Computed values

HSEsol predicts that Cu2SiTe3 (Cc) has a net moment of 0.0 μB/atom.
DFT-r2SCAN predicts that Ti2Ta2C3 (C2/m) has a volume of 12 Å³/atom.
ensemble Monte Carlo (on r2SCAN's valleys corrected by HSE06, with an input set by hand) gives MgZnSe2 (Pmn21, #31) (bands: hse06, direction: fastest, kelvin: 300, field: 100, length: 50, height: 0.17) (remark: with an input chosen by hand) a maximum drift velocity of electrons of 1.07 10⁷ cm/s, a field at which electrons reach 90% of their maximum velocity of 26 kV/cm, a fall of the electrons' velocity between the field of its maximum and twice that field of 7 %, a drift velocity of electrons at 100 kV/cm of 1.00 10⁷ cm/s, a mean energy of electrons at 100 kV/cm of 0.257 eV and a mean velocity of electrons over their first 50 nm at 100 kV/cm of 1.65 10⁷ cm/s.
r2SCAN, intrinsic part, bands filled at 300 K predicts that WRh5 (Cmmm, #65) has a spin Hall conductivity in r2SCAN with the spin along its own flow of 167 ħ/e S/cm and a spin Hall conductivity in r2SCAN of 470 ħ/e S/cm.
AMSET (on r2SCAN's bands) predicts that Ca2VN3 (C2/c, #15) has a mobility of electrons in the photodiode of 10.0 cm²/(V s) and a mobility of holes in the photodiode of 16.1 cm²/(V s).
DFT-r2SCAN gives Mg2IrAl (F-43m, #216) an energy of formation of -0.4 eV/atom.
DFT-r2SCAN gives ZrIn (P4/mmm) a product of λ and the phonons' mean square energy in r2SCAN, with any correction for spin-orbit coupling of 92 meV² and a logarithmic mean energy of the phonons that couple in r2SCAN, with any correction for spin-orbit coupling of 14.2 meV.
HSE06 with spin-orbit coupling predicts that chalcopyrite MgSnAs2 has a density-of-states mass of the n side's electrons of 0.15 mₑ and a theoretical excess of its least direct gap over that gap of 0.00 eV.
r2SCAN, from the optical spectrum gives Cu5Sn2 (Cmcm, #63) a plasma energy of the free electrons of 7.57 eV.
DFT-r2SCAN gives FeCo3B4 (Pm, #6) (remark: the magnetic order is undecided) a net moment of 0.1 μB/atom.
DFT-r2SCAN predicts that the Sc3O2N(010) surface (Immm, #71) has a work function of 2.2 eV.
r2SCAN+rVV10 gives Lu3ZrO (Pm-3m, #221) a volume of 21 Å³/atom.
DFT-HSE06 gives PtSi3P2 (P1, #1) a theoretical band gap of 1.0 eV.
DFT-r2SCAN gives ScNiCu (Pnma) a phonon-limited resistivity at 300 K along the best direction of 15.83 μΩ cm, a ratio of the highest to the lowest resistivity by direction of 2.36, a phonon-limited resistivity at 77 K by Ziman's formula in r2SCAN of 3.59 μΩ cm, a rise of the phonon-limited resistivity with temperature at 300 K in r2SCAN of 0.362 % per K, a Drude lifetime of the electrons at 300 K in r2SCAN of 12.9 fs and a plasma energy in r2SCAN of 4.06 eV.
DFT-r2SCAN gives Zr5N4 (I4/m, #87) a volume of 13 Å³/atom.
DFT-r2SCAN predicts that La4Ti2SnO12 (R-3) has a volume of 13 Å³/atom.
r2SCAN+rVV10 predicts that Sn2TeS2 (Ama2, #40) has an energy of formation of -0.3 eV/atom.
DFT-r2SCAN gives BaSr2O3 (Immm, #71) an energy of formation of -2.9 eV/atom.
DFT-r2SCAN predicts that the Ag4SiO4(111) surface (P42/n, #86) has an ionization energy of 6.1 eV.
ensemble Monte Carlo (on r2SCAN's valleys corrected by HSE06) predicts that AgZnGaTe3 (C2221, #20) (bands: hse06, direction: fastest, kelvin: 300, field: 20, length: 50) has a mean velocity of electrons over their first 50 nm at 20 kV/cm of 1.66 10⁷ cm/s and an electron mobility along the field by Monte Carlo of 2100 cm²/(V s).
DFT-r2SCAN predicts that the HfZr4C4(310) surface (I4/m, #87) has a surface energy of 1.9 J/m2.
r2SCAN+U predicts that LiVO(PO4)·2H2O (Cmce, #64) has a volume of 9 Å³/atom. Experimentally, it has a volume of 9.20 Å³/atom (223 K, diffraction).
r2SCAN+rVV10 gives Al2SbP (I-42d, #122) a density of 3.52 g/cm³, an energy above competing phases of 36 meV/atom and a cohesive energy of 3.90 eV/atom.
r2SCAN+U gives AgCu3V4O12 (Im-3, #204) a shear modulus of 106 GPa and a Young's modulus of 276 GPa.
G₀W₀@r2SCAN gives B2 CaO a theoretical least direct gap by G0W0 with spin-orbit coupling of 5.82 eV and a theoretical excess of the least direct gap over the band gap by G0W0 with spin-orbit coupling of 0.35 eV.
DFT-r2SCAN predicts that Cu2Ga2TeSe3 (C2, #5) has a lattice thermal conductivity along a at 300 K by the Boltzmann equation in r2SCAN of 7.53 W/(m K), a lattice thermal conductivity along b at 300 K by the Boltzmann equation in r2SCAN of 6.50 W/(m K), a lattice thermal conductivity along c at 300 K by the Boltzmann equation in r2SCAN of 7.02 W/(m K), a free path beyond which half of the heat is carried at 300 K by the Boltzmann equation in r2SCAN of 175.6 nm, a mean lattice thermal conductivity with one isotope of each element at 300 K by the Boltzmann equation in r2SCAN of 7.12 W/(m K) and a share of the heat-carrying phonons' scattering that is by four-phonon collisions at 300 K by the Boltzmann equation in r2SCAN of 12.0 %.
r2SCANh gives ZrMoO5 (C2/c, #15) a volume of 16 Å³/atom.
DFT-r2SCAN predicts that Pd2Cu5Ga (Pbam, #55) has a volume of 13 Å³/atom.
r2SCAN+rVV10 predicts that C3O6N8 (P21212, #18) has a bulk modulus of 14 GPa.
an optimally tuned hybrid (PBE-based) predicts that Ga2TeSe2 (I41md, #109) has a tuned share of exact exchange at short range of 34.8 % and a spread of the Wannier function that it's tuned on of 2.94 Å².
Boltzmann equation in r2SCAN+rVV10, with Ga's mass set to 27 gives CdGaSbS (R3m, #160) (temperature: 300, mass of: Ga, mass: 27.0) a share of the lattice thermal conductivity that is tunnelling between modes at 300 K by the Boltzmann equation in r2SCAN, with one element's mass changed of 0.49 %, a share of the heat-carrying phonons' scattering that is by four-phonon collisions at 300 K by the Boltzmann equation in r2SCAN, with one element's mass changed of 18.9 %, a free path beyond which half of the heat is carried at 300 K by the Boltzmann equation in r2SCAN, with one element's mass changed of 126.5 nm, a lattice thermal conductivity along a at 300 K by the Boltzmann equation in r2SCAN, with one element's mass changed of 12.31 W/(m K), a lattice thermal conductivity along b at 300 K by the Boltzmann equation in r2SCAN, with one element's mass changed of 12.31 W/(m K) and a lattice thermal conductivity along c at 300 K by the Boltzmann equation in r2SCAN, with one element's mass changed of 10.07 W/(m K).
r2SCAN0 gives double perovskite Ba2LuTaO6 a static permittivity of 33.